{"formula": "Ra4HgSb", "sg": "Cmmm", "xc": "r²SCAN+D4", "largest local moment [μB]": 0.06}
{"formula": "Li3Zn14Ni13Si2O32", "sg": "C2/m, No. 12", "xc": "r²SCAN+U", "largest local moment [μB]": 1.68, "magnetization [T]": 0.00, "energetic preference for ferromagnetism over the lowest-lying alternative ordering [meV per magnetic atom]": -5}
{"formula": "LaCoN2", "sg": "I-42d", "xc": "r²SCAN", "largest local moment [μB]": 1.46, "magnetization [T]": 0.00, "absolute DOS spin polarization at EF [%]": 0.00, "energetic preference for ferromagnetism over the lowest-lying alternative ordering [meV per magnetic atom]": -134}
{"formula": "Ni2IrPt2", "sg": "P2/m, No. 10", "xc": "r²SCAN", "largest local moment [μB]": 1.03, "magnetization [T]": 0.51, "absolute DOS spin polarization at EF [%]": 39, "energetic preference for ferromagnetism over the lowest-lying alternative ordering [meV per magnetic atom]": 25}
{"formula": "Y3RhSn2", "sg": "Pnma, No. 62", "xc": "r²SCAN", "remark": "the magnetic order is undecided", "largest local moment [μB]": 0.04, "magnetization [T]": 0.02, "absolute DOS spin polarization at EF [%]": 35, "energetic preference for ferromagnetism over the lowest-lying alternative ordering [meV per magnetic atom]": 2}
{"formula": "RbW2O6", "sg": "Fd-3m", "xc": "r²SCAN", "largest local moment [μB]": 0.23, "magnetization [T]": 0.09, "absolute DOS spin polarization at EF [%]": 100, "energetic preference for ferromagnetism over the lowest-lying alternative ordering [meV per magnetic atom]": 11}
{"formula": "Li2Al2VO5", "sg": "P-1, No. 2", "xc": "r²SCAN", "largest local moment [μB]": 2.14, "magnetization [T]": 0.00, "energetic preference for ferromagnetism over the lowest-lying alternative ordering [meV per magnetic atom]": -242}
{"formula": "YNi4Zn", "sg": "P6_222, No. 180", "xc": "r²SCAN", "remark": "the magnetic order is undecided", "largest local moment [μB]": 0.10, "magnetization [T]": 0.04, "absolute DOS spin polarization at EF [%]": 19, "energetic preference for ferromagnetism over the lowest-lying alternative ordering [meV per magnetic atom]": 0.0}
{"formula": "Ba6Zn2MnHfMo2O18", "sg": "Immm, No. 71", "xc": "r²SCAN+U", "largest local moment [μB]": 2.66, "magnetization [T]": 0.00, "energetic preference for ferromagnetism over the lowest-lying alternative ordering [meV per magnetic atom]": -3}
{"formula": "Fe4CoAs4", "sg": "I4/m", "xc": "r²SCAN", "largest local moment [μB]": 2.55, "magnetization [T]": 1.01, "absolute DOS spin polarization at EF [%]": 28, "energetic preference for ferromagnetism over the lowest-lying alternative ordering [meV per magnetic atom]": 11.3}
{"formula": "Cs2C14As3", "sg": "P-1, No. 2", "xc": "r²SCAN+rVV10", "remark": "the magnetic order is undecided", "largest local moment [μB]": 0.07, "magnetization [T]": 0.01, "absolute DOS spin polarization at EF [%]": 67}
{"formula": "Fe5Al3", "sg": "Cmmm, No. 65", "xc": "r²SCAN", "largest local moment [μB]": 2.75, "magnetization [T]": 1.44, "absolute DOS spin polarization at EF [%]": 34, "energetic preference for ferromagnetism over the lowest-lying alternative ordering [meV per magnetic atom]": 59}
{"formula": "MnInGa2O6", "sg": "P-1", "xc": "HSE", "largest local moment [μB]": 3.33, "magnetization [T]": 0.00, "energetic preference for ferromagnetism over the lowest-lying alternative ordering [meV per magnetic atom]": -1}
{"formula": "Co9Ti3Si16B2O50", "sg": "P1, No. 1", "xc": "r²SCAN+U+rVV10", "remark": "the magnetic order is undecided", "largest local moment [μB]": 2.57, "magnetization [T]": 0.08, "energetic preference for ferromagnetism over the lowest-lying alternative ordering [meV per magnetic atom]": -8}
{"formula": "MnSnSb2", "sg": "I-42d, No. 122", "xc": "HSE06+D3", "largest local moment [μB]": 4.40, "magnetization [T]": 0.00, "energetic preference for ferromagnetism over the lowest-lying alternative ordering [meV per magnetic atom]": -44}
{"formula": "K4(O2)3", "sg": "C2", "xc": "r²SCAN", "remark": "the magnetic order is undecided", "largest local moment [μB]": 0.24, "magnetization [T]": 0.00, "absolute DOS spin polarization at EF [%]": 0.00, "energetic preference for ferromagnetism over the lowest-lying alternative ordering [meV per magnetic atom]": -1}
{"formula": "Ag3F4", "sg": "R-3m", "xc": "r²SCAN+rVV10", "remark": "the magnetic order is undecided", "largest local moment [μB]": 0.18, "magnetization [T]": 0.09, "absolute DOS spin polarization at EF [%]": 40, "energetic preference for ferromagnetism over the lowest-lying alternative ordering [meV per magnetic atom]": 1}
{"formula": "FeCr3N4", "sg": "P4/mmm, No. 123", "xc": "r²SCAN", "largest local moment [μB]": 3.54, "magnetization [T]": 0.00, "energetic preference for ferromagnetism over the lowest-lying alternative ordering [meV per magnetic atom]": -190}
{"formula": "Zr6In2N", "sg": "Fm-3m, No. 225", "xc": "r²SCAN", "remark": "the magnetic order is undecided", "largest local moment [μB]": 0.06, "magnetization [T]": 0.06, "absolute DOS spin polarization at EF [%]": 68, "energetic preference for ferromagnetism over the lowest-lying alternative ordering [meV per magnetic atom]": 3}
{"formula": "MnGa3Al4O12", "sg": "P-1", "xc": "r²SCAN+U", "largest local moment [μB]": 3.34, "magnetization [T]": 0.00, "energetic preference for ferromagnetism over the lowest-lying alternative ordering [meV per magnetic atom]": -1}
{"formula": "VS", "sg": "P63/mmc", "xc": "r²SCAN", "largest local moment [μB]": 2.22, "magnetization [T]": 0.00, "energetic preference for ferromagnetism over the lowest-lying alternative ordering [meV per magnetic atom]": -354}
{"formula": "KCu3O4", "sg": "P4/mmm", "xc": "r²SCAN", "largest local moment [μB]": 0.53, "magnetization [T]": 0.00, "energetic preference for ferromagnetism over the lowest-lying alternative ordering [meV per magnetic atom]": -100}
{"formula": "W2CoIr3", "sg": "P21/m", "xc": "r²SCAN", "largest local moment [μB]": 1.56, "magnetization [T]": 0.00, "absolute DOS spin polarization at EF [%]": 0.00, "energetic preference for ferromagnetism over the lowest-lying alternative ordering [meV per magnetic atom]": -69}
{"formula": "Ca4Ag7Co15Mn6O42", "sg": "P3, No. 143", "xc": "r²SCAN+U+rVV10", "remark": "the magnetic order is undecided", "largest local moment [μB]": 2.60, "magnetization [T]": 0.27, "energetic preference for ferromagnetism over the lowest-lying alternative ordering [meV per magnetic atom]": 0.0}
{"formula": "CoNi2", "sg": "Immm", "xc": "r²SCAN", "largest local moment [μB]": 2.03, "magnetization [T]": 1.21, "absolute DOS spin polarization at EF [%]": 64, "energetic preference for ferromagnetism over the lowest-lying alternative ordering [meV per magnetic atom]": 91}
{"formula": "CoHf(BO3)2", "sg": "R-3", "xc": "HSE", "remark": "the magnetic order is undecided", "largest local moment [μB]": 2.67, "magnetization [T]": 0.00, "energetic preference for ferromagnetism over the lowest-lying alternative ordering [meV per magnetic atom]": 0.0}
{"formula": "NiPd4", "sg": "I4/mmm, No. 139", "xc": "r²SCAN", "largest local moment [μB]": 1.11, "magnetization [T]": 0.36, "absolute DOS spin polarization at EF [%]": 63, "energetic preference for ferromagnetism over the lowest-lying alternative ordering [meV per magnetic atom]": 17}
{"formula": "Sr3CrO5", "sg": "P4/ncc, No. 130", "xc": "r²SCAN+U", "largest local moment [μB]": 1.50, "magnetization [T]": 0.00, "energetic preference for ferromagnetism over the lowest-lying alternative ordering [meV per magnetic atom]": -1}
{"formula": "GdSb11As12Te36", "sg": "Cm, No. 8", "xc": "r²SCAN+rVV10", "remark": "the magnetic order is undecided", "largest local moment [μB]": 7.03, "magnetization [T]": 0.04, "energetic preference for ferromagnetism over the lowest-lying alternative ordering [meV per magnetic atom]": 0.0}
{"formula": "Ba2CuO3", "sg": "Immm, No. 71", "xc": "r²SCAN+U", "largest local moment [μB]": 0.50, "magnetization [T]": 0.00}
{"formula": "Ti4Ir2O", "sg": "Fd-3m, No. 227", "xc": "r²SCAN", "remark": "the magnetic order is undecided", "largest local moment [μB]": 0.11, "magnetization [T]": 0.08, "absolute DOS spin polarization at EF [%]": 26, "energetic preference for ferromagnetism over the lowest-lying alternative ordering [meV per magnetic atom]": 2}
{"formula": "CaIrO3", "sg": "C2/m", "xc": "r²SCAN", "remark": "the magnetic order is undecided", "largest local moment [μB]": 0.45, "magnetization [T]": 0.00, "absolute DOS spin polarization at EF [%]": 0.00, "energetic preference for ferromagnetism over the lowest-lying alternative ordering [meV per magnetic atom]": -4, "observed": "CaIrO3 (Cmcm): saturation moment per atom = 0.008 μB (polycrystal, 5 K, SQUID magnetometry)"}